Relaxed structures from a DFT study of GaN (P63mc) with Cl on 2.78% of the N sites (1.2×10²¹ cm⁻³); periodic array of neutral dopants, at the undoped r2SCAN lattice

They can include metastable forms, forms that only their symmetry keeps from distorting, and reference structures, such as a clean host or a free molecule. Many lattices were held, and may come from another functional.

A doped cell (1 Cl, 36 Ga and 35 N atoms), relaxed in r2SCAN on the undoped crystal's lattice:
72
Lattice="4.7758 -8.2719 0 -4.7758 -8.2719 0 0 0 -10.3689" pbc="T T T"
Ga 0.001 -3.676 -10.363
Cl -0.001 -14.705 -8.449
N -1.62 -11.939 -8.435
N 1.62 -11.938 -8.435
N -3.189 -9.22 -8.436
N 0 -9.191 -8.431
N 3.19 -9.22 -8.436
N -1.569 -6.414 -8.436
N 1.57 -6.414 -8.436
N 0 -3.676 -8.413
Ga -1.59 -10.109 -7.781
Ga 1.591 -10.109 -7.781
Ga 0 -7.354 -7.781
Ga -1.58 -4.588 -7.765
Ga 1.58 -4.588 -7.764
Ga 0 -1.852 -7.765
Ga 0 -12.484 -7.63
Ga -2.852 -7.544 -7.631
Ga 2.85 -7.545 -7.63
N 0.001 -12.851 -5.772
N -1.595 -10.112 -5.828
N 1.595 -10.112 -5.828
N -3.169 -7.361 -5.773
N 3.17 -7.361 -5.772
N 0 -7.349 -5.828
N -1.59 -4.594 -5.823
N 1.591 -4.595 -5.823
N 0 -1.84 -5.823
Ga 0.001 -14.706 -5.17
Ga -1.619 -11.936 -5.157
Ga 1.62 -11.935 -5.157
Ga -3.186 -9.221 -5.157
Ga 0 -9.191 -5.188
Ga 3.187 -9.221 -5.157
Ga -1.567 -6.416 -5.157
Ga 1.568 -6.416 -5.156
Ga 0 -3.676 -5.18
N 0.001 -14.706 -3.195
N -1.608 -11.94 -3.227
N 1.61 -11.939 -3.227
N -3.184 -9.21 -3.227
N 0.001 -9.191 -3.24
N 3.185 -9.21 -3.227
N -1.575 -6.423 -3.227
N 1.577 -6.423 -3.227
N 0.001 -3.676 -3.234
Ga 0.001 -12.822 -2.649
Ga -1.585 -10.107 -2.591
Ga 1.586 -10.106 -2.591
Ga -3.144 -7.376 -2.65
Ga 0.001 -7.36 -2.591
Ga 3.145 -7.375 -2.649
Ga -1.583 -4.59 -2.585
Ga 1.584 -4.59 -2.585
Ga 0.001 -1.848 -2.585
N 0.001 -12.828 -0.682
N -3.149 -7.373 -0.682
N 3.151 -7.372 -0.682
N -1.59 -10.11 -0.646
N 1.591 -10.109 -0.646
N 0.001 -7.355 -0.646
N -1.589 -4.594 -0.639
N 1.59 -4.594 -0.639
N 0.001 -1.841 -0.639
Ga 0.001 -14.706 -0.483
Ga -1.6 -11.943 -0.022
Ga 1.601 -11.942 -0.022
Ga -3.182 -9.202 -0.023
Ga 0.001 -9.191 -0.014
Ga 3.184 -9.202 -0.022
Ga -1.582 -6.429 -0.023
Ga 1.583 -6.429 -0.022
